Computed values

Compound; Space group; System; Functional; Remark; Average volume per atom [Å³/atom]; experimental value
Na6ZnSn2; C2/m; +3.6% biaxial strain in the (010) plane; DFT (PBEsol); -; 29.2; unstrained Na6ZnSn2 (C2/m): volume 28.26 Å³/atom (293 K, diffraction)
trigonal BaSr2Ti2SnO9; P3m1; +2% biaxial strain in the (11-20) plane; DFT (PBE); -; 13.4; -
orthorhombic La3CoO6; Cmc21; -; PBE+U; -; 16.0; -
In4AlPSb4; P4mm; -; DFT-LDA; -; 25.9; -
L11 NiCu; R-3m; at 2 GPa; PET-MAD-S 1.6 (machine-learned potential); -; 10.7; -
W2Se3Te; Cm; -; optB88-vdW; -; 23.0; -
rhombohedral MnCoSn2O6; R3; -3% biaxial strain in the (0001) plane; DFT (PBE); not the ground state; 11.6; -
monoclinic Ta3VN4O4; Cm; -; PET-OMat-S (machine-learned potential); -; 13.2; -
orthorhombic Ba2ZrTiO6; Pmm2; +1% biaxial strain in the (010) plane; MACE-MPA-0 (machine-learned potential); -; 14.7; -
orthorhombic ZrNiSi2; Pmn21; -1.5% uniaxial strain along [001]; PET-OMat-S (machine-learned potential); -; 14.4; -
Ba2SrTi3O9; Pmm2; -0.5% uniaxial strain along [100]; r2SCAN meta-GGA; -; 12.6; -
α-Ag3VO4; -; -; PET-MAD-S 1.6 (machine-learned potential); -; 14.5; volume 14.58 Å³/atom (100 K, diffraction)
L12 AuCu3; -; -; WC; -; 12.8; volume 13.08 Å³/atom (diffraction)
tetragonal Al2Cu; P4/mmm; -; r2SCAN meta-GGA; -; 16.0; Al2Cu (I4/mcm): volume 14.96 Å³/atom (diffraction)
trigonal CaTiMoO6; P312; +1% uniaxial strain along [0001]; DFT (PBEsol); -; 12.5; -
tetragonal Au4VO4; I-42m; +3% uniaxial strain along [001]; MACE-MPA-0 (machine-learned potential); -; 16.2; -
monoclinic BaCaCd4Sb4; P2/m; -; DFT (PBE); -; 31.5; -
trigonal SrGaGeH; P3m1; -; MACE-MPA-0 (machine-learned potential); -; 19.2; -
trigonal SrGeTeS6; P-31m; -; PET-OMAD-S (machine-learned potential); -; 24.3; -
tetragonal LiCoSn4; I4/mcm; -; DFT (PBE); -; 20.6; -
trigonal Co2RhPt; P3m1; -; MACE-MPA-0 (machine-learned potential); -; 13.3; -
tetragonal ordered Mg0.5Zn0.5O; P-4m2; -; optB88-vdW; -; 12.2; -
TaMo3; P4/mmm; -; SevenNet-l3i5 (machine-learned potential); -; 16.4; -
tetragonal Li2AgBi; P4/mmm; P4/mmm order with 67% unlike pairs; PET-OMAD-S (machine-learned potential); -; 18.7; Li2AgBi (F-43m): volume 19.10 Å³/atom (diffraction)
tetragonal ordered NiSe0.25Te0.75; P4mm; -; DFT-LDA; -; 18.6; -
CdZn3Te4; Cm; -0.75% biaxial strain in the (001) plane; WC; -; 29.9; -
triclinic InGa3AlN5; P1; P1 order with 60% unlike pairs; DFT (PBE); -; 12.3; -
tetragonal ScPtSn2; P4/mmm; -; DFT (PBEsol); -; 19.5; -
hexagonal WPb2; P6222; at 1 GPa; DFT (PBE); -; 22.5; -
BaSrPb6; Fm-3m; -; DFT (PBE); -; 33.0; -
tetragonal SrAgSF; P4/nmm; -; PBEsol+D3(BJ); -; 17.5; -
rhombohedral Ni3Cu3Sn2; R-3m; at 4 GPa; MACE-MPA-0 (machine-learned potential); -; 13.2; -